First-principles data

1. SnO, atomically thin sheet, biaxial in-plane strain ε = +1%: PBE (remark: without LO-TO splitting) top optical phonon 497 cm⁻¹
2. Mn3ZnO7 (space group R-3), +2% (0001) biaxial strain: PBEsol (remark: doubtful) mean electron mass 4.47 electron masses
3. Ga2NCl (space group P-6m2): rVV10 (remark: doubtful: the gap is so narrow that the bands may be crossed or inverted) calculated band gap 0.09 eV
4. Nb2GaAsS4 (space group P-3m1): PBE volume 19.8 Å³ per atom
5. Lu8Te (space group P-62m), -1% uniaxial deformation along [11-20]: r2SCAN mean transverse strain 0.230 %
6. SnIn2CuAu4 (space group Pmm2), external pressure of 8 GPa: r2SCAN lattice constant a 3.302 Å, lattice constant b 4.301 Å, lattice constant c 10.41 Å, density 13.47 g/cm³, mean distance to the nearest neighbour 2.717 Å, shortest distance from In to its first shell of neighbours 2.598 Å
7. WNbCsO6 (space group Imma), +3% (100) biaxial strain: r2SCAN hole mass (harmonic mean over directions) 1.628 m_e, energy relative to the unstrained cell 23.70 meV/atom, mean in-plane stress, positive in tension 7.875 GPa
8. BeZnSeTe (space group P3m1), +1.5% biaxial strain in the (0001) plane: PBE energy relative to the unstrained cell 3.839 meV/atom, mean in-plane stress, positive in tension 1.793 GPa
9. cubic CaCsBr3: GW (G0W0@LDA) calculated band gap 6.42 eV
10. Al3GaIn3P7 (space group R3m): PBEsol volume 22.5 Å³ per atom
11. SnZrGe2O8 (space group Cmmm): PBEsol mean electron mass 0.30 electron masses
12. Pt2Co3Fe (space group P3m1): PBE density of states within about 0.4 eV of the Fermi level 0.996 states/eV per atom, spin polarisation near the Fermi level -42.34 %, largest spin moment on one atom 2.867 μB
13. AlGa2ScO6 (space group R3): MACE-MPA-0 (machine-learned potential) shear modulus (Hill average) 85.07 GPa, Young's modulus (Hill average) 222.2 GPa, elastic constant C11 336.0 GPa, elastic constant C12 155.5 GPa, elastic constant C13 113.0 GPa, elastic constant C33 296.0 GPa
14. Hf2CN (space group P4/mmm): PBE (remark: doubtful: it includes the strain energy of another functional's geometry) energy of formation -1.39 eV per atom
15. BaSrCr2O6 (space group Fm-3m), +3% biaxial strain in the (001) plane, other dimensions held: PBE calculated band gap 0.00 eV
16. HP3-SiS2, -4.5% uniaxial deformation along [100]: r2SCAN volume 21.7 Å³ per atom [lab value: unstrained SiS2 (I-42d): volume 21.34 Å³/atom (diffraction)]
17. ReMo3S8 (space group Pmm2), +3% uniaxial deformation along [100]: GFN1-xTB (tight binding) (remark: doubtful: it relaxed to a cell whose proportions differ from the given one's by over 8%) volume 18.0 Å³ per atom
18. Mo3WS8 (space group P-6m2): rVV10 (remark: doubtful: it includes the strain energy of another functional's geometry) energy of formation -0.94 eV per atom
19. Heusler InNi2Mg: PBE volume 14.8 Å³ per atom
20. Sb2Se3 (space group Pnma), +2% uniaxial deformation along [010]: HSE06@PBE calculated band gap 1.15 eV [lab value: unstrained Sb2Se3 (orthorhombic, Pnma): band gap 1.2 eV]
21. Hf7ZrSi8 (space group Pmmm), external pressure of 16 GPa: r2SCAN longest distance from Zr to its first shell of neighbours 2.898 Å, change in volume -11.46 %
22. Ti2HfSr3O9 (space group P4/mmm): LDA hole mass (harmonic mean over directions) 1.429 m_e
23. In2Te5 (space group I4/m), +1.5% uniaxial strain along [001]: PBEsol0 calculated band gap 1.81 eV
24. SnGe (space group P-3m1): PET-MAD-S 1.6 (machine-learned potential) energy of formation 0.13 eV per atom